Computed values

WC run on WRh₃ (P6₃/mmc) finished: average DOS within approximately ±0.2 eV of the Fermi level = 0.747 states/eV per atom
DFT (r2SCAN) run on Li₄Zn₃ (R3̄m), R3̄m symmetry prior to optimization finished: average DOS within approximately ±0.2 eV of the Fermi level = 0.278 states/eV per atom, structural energy difference relative to the I4/mmm form = -36.82 meV per atom
PET-OMAD-S (machine-learned potential) run on CoPO (P2₁3) finished: lowest optical phonon frequency at Γ (imaginary shown as negative) = 190.8 cm⁻¹
r2SCAN+D3(BJ) run on C₁₂H₈O₄S₄ (C222₁), biaxially strained by -1.2% in the (001) plane finished: ΔE vs. the undeformed cell = 0.720 meV per atom, avg. in-plane stress (+ = tension) = -0.951 GPa
r2SCAN+rVV10 run on C₁₀H₁₄O₄Pt (P1̄) finished: average volume per atom = 9 Å³ per atom; vs lab value: volume 9.54 Å³/atom (200 K, diffraction)
DFT (r2SCAN) run on RuCo (Pmma) finished: average volume per atom = 12 Å³ per atom
DFT (r2SCAN) run on ZrSn₂ (P6₄22) finished: average volume per atom = 23 Å³ per atom
DFT (r2SCAN) run on Ta₄V₅ (I4/mmm) finished: E_f = 0.0 eV per atom
DFT (r2SCAN) run on PtCoAl (P6̄2m) finished: average volume per atom = 13 Å³ per atom
BEEF-vdW run on RbCN (R3m), at the lattice parameters of KCN finished: orientationally averaged effective hole mass (harmonic average) = 2.340 m0
vdW-DF2 run on PdPtAgZn (I4/mmm) finished: average volume per atom = 17 Å³ per atom
DFT (r2SCAN) run on In₆GaAlN₈ (P3m1), biaxially strained by -1.2% in the (0001) plane finished: orientationally averaged effective hole mass (harmonic average) = 0.251 m0, ΔE vs. the undeformed cell = 4.170 meV per atom, avg. in-plane stress (+ = tension) = -3.756 GPa
DFT (r2SCAN) run on Zr2InN (P63/mmc), +2.25% shear strain between [0001] and [1-100] finished: calculated bandgap = 0.0 eV
DFT (PBEsol) run on CsNa₂VSe₄ (I4̄2m) finished: E_f = -0.9 eV per atom
DFT (r2SCAN) run on NiPtAgCuGa₄ (Pmm2) finished: average volume per atom = 15 Å³ per atom
DFT (PBEsol) run on TaMoO₅ (P4/nmm) finished: average volume per atom = 14 Å³ per atom
PET-OMat-S (machine-learned potential) run on Ir₃Au (R3̄m) finished: compression modulus = 257 GPa
DFT (PBEsol) run on Al₈N₄AsP₃ (Cm), uniaxially strained by +0.75% along [010] finished: average volume per atom = 15 Å³ per atom
DFT (r2SCAN) run on YLuH₂O₂S₂ (Pm), biaxially strained by -1.2% in the (001) plane finished: orientationally averaged effective hole mass (harmonic average) = 0.950 m0, optical transition energy (median) = 7.293 eV, ΔE vs. the undeformed cell = 2.254 meV per atom, avg. in-plane stress (+ = tension) = -1.741 GPa
r2SCAN+D3(BJ) run on Ti₂ZrSeTe₅ (P3m1) finished: crystal density = 6.107 g/cc, mean nearest-neighbour distance = 2.763 Å, unit-cell edge length a = 3.797 Å, mean distance between the titanium site and the 6 closest atoms = 2.727 Å
MACE-MPA-0 (machine-learned potential) run on LiLuNiGe (F4̄3m) finished: E_f = -0.6 eV per atom
DFT (r2SCAN) run on orthorhombic SrRuO₃, +1.5% shear deformation between [100] and [010] finished: mean nearest-neighbour distance = 2.085 Å, shortest O–neighbor distance in the first coordination shell = 1.981 Å, maximum first-shell bond length around oxygen = 1.991 Å
EAM (force field) run on Ta₅W₂ (C2/m), biaxially strained by -1% in the (001) plane finished: average volume per atom = 17 Å³ per atom
r2SCAN+rVV10 run on GeBiSbTe4 (Cm), -3.6% biaxial strain in the (100) plane finished: average volume per atom = 31 Å³ per atom